Calculated properties

Li2YInO4 (space group I-4m2) was studied in r²SCAN, where its calculated smallest valence-to-conduction band separation at the same k-point equals 3.72 eV.
Within HSE, Lu3GaO6 (space group Cmc21) is found to have a calculated smallest valence-to-conduction band separation at the same k-point of 5.23 eV.
Within HSE, BeLiKF4 (space group P6_3) is found to have a calculated smallest valence-to-conduction band separation at the same k-point of 9.37 eV.
BiTlSe2 (space group R-3m) was studied in HSE, where its calculated smallest valence-to-conduction band separation at the same k-point equals 0.60 eV.
MgPdBr6 (space group R3) was studied in HSE, where its calculated smallest valence-to-conduction band separation at the same k-point equals 2.11 eV.
Within r²SCAN+rVV10, AlCuP2Se6 (space group P1) is found to have a calculated smallest valence-to-conduction band separation at the same k-point of 1.78 eV.
Within HSE, Zn2Tl3Cs2F9 (space group I4/mmm) is found to have a calculated smallest valence-to-conduction band separation at the same k-point of 4.99 eV.
Within HSE, W2ScNaO8 (space group C2/c) is found to have a calculated smallest valence-to-conduction band separation at the same k-point of 4.76 eV.
Within HSE, Zn2CdMgTe4 (space group I-4) is found to have a calculated smallest valence-to-conduction band separation at the same k-point of 2.32 eV.
RuCrBa2O6 (space group Fm-3m) was studied in r²SCAN, where its calculated smallest valence-to-conduction band separation at the same k-point equals 1.02 eV.
Within HSE, cubic RbClO4 is found to have a calculated smallest valence-to-conduction band separation at the same k-point of 7.24 eV.
Be2MgH6 (space group C2) was studied in HSE, where its calculated smallest valence-to-conduction band separation at the same k-point equals 6.68 eV, its density ρ equals 0.95 g/cc and its decomposition energy ΔEd (compound minus competing phases) equals 20 meV per atom.
Within HSE, Ba2BiInS5 (space group Cmc21) is found to have a calculated smallest valence-to-conduction band separation at the same k-point of 2.76 eV.
Within HSE, RbFe2SeS2 (space group Cmcm) is found to have a calculated smallest valence-to-conduction band separation at the same k-point of 2.43 eV.
CsScSe2O6 (space group P6_3mc) was studied in GGA-PBE, where its calculated smallest valence-to-conduction band separation at the same k-point equals 3.97 eV. As measured, CsScSe2O6 (Pnma) has an optical gap of 5.2 eV (298 K, UV-vis diffuse reflectance).
Cs2MgPd2Se4 (space group Fmmm) was studied in HSEsol, where its calculated smallest valence-to-conduction band separation at the same k-point equals 1.81 eV, its density ρ equals 5.09 g/cc and its decomposition energy ΔEd (compound minus competing phases) equals 81 meV per atom.